First-principles data

| compound | symmetry | system | experiment | theory | remark | result |
|---|---|---|---|---|---|---|
| TaNbRu4Ni2 | I4/mmm | - | - | SevenNet-0 (machine-learned potential) | without LO-TO splitting | highest-frequency Γ mode without LO–TO splitting 242 cm^-1 |
| La2Sc | Cmcm | - | - | HISS | doubtful: it relaxed to a cell whose proportions differ from the given one's by over 8% | volume per atom 35.2 Å^3/atom |
| BaSr5Si2O10 | Fmm2 | - | - | HSE | - | theoretical E_g 5.22 eV |
| Na2Ag2Al | Immm | - | - | r²SCAN | without LO-TO splitting | highest-frequency Γ mode without LO–TO splitting 298 cm^-1 |
| InGa2Al2N5 | Cm | - | - | r²SCAN | - | ΔE_f -0.89 eV/atom |
| Co2NiSn2 | R3m | - | - | PET-OMat-S (machine-learned potential) | - | volume per atom 14.9 Å^3/atom |
| ZrPdNiGa | F-43m | - | - | SevenNet-0 (machine-learned potential) | - | volume per atom 15.7 Å^3/atom |
| LaPdCuGa | R3m | - | - | GGA-PBEsol | - | Debye temperature derived from elastic moduli 231.4 K |
| HfPt2SSe5 | P3m1 | - | - | rVV10 | - | minimum optical phonon frequency ω_min at the Γ point (imaginary modes negative) 22.20 cm^-1 |
| Mo4N3 | R-3m | - | - | r²SCAN | - | D_calc 9.290 g cm⁻³; average nearest-neighbor distance ⟨d_NN⟩ 2.157 Å; a 2.809 Å; unit-cell parameter c 33.42 Å; average first-shell bond length around the Mo site 2.172 Å |
| Pt5Al3 | Cmmm | - | - | PET-OMat-S (machine-learned potential) | without LO-TO splitting | highest-frequency Γ mode without LO–TO splitting 358 cm^-1 |
| ZrWCoSi2 | F222 | - | - | r²SCAN | - | net magnetic moment μ 0.43 μ_B/atom |
| Sn4S3Se | P4/mmm | lattice fixed to that of Pb4S3Se | SnS0.75Se0.25 (alloy, orthorhombic, Pnma): smallest direct gap = 1.2 eV (film, UV-Vis transmission) | r²SCAN | - | theoretical E_g 0.00 eV |
| Pb2MnI6 | P-31m | - | - | LDA | - | bulk modulus 20 GPa |
| MnCo | Pm-3m | +3.6% biaxial strain in the (110) plane | - | HSE | - | theoretical E_g 0.00 eV |
| PdNi2Sn | P4/mmm | - | - | GGA-PBEsol | doubtful: the average over energy may be far from the value at the Fermi level itself, and can even change the other way | electronic density of states near the Fermi level (within about 0.2 eV) 0.588 states/eV per atom |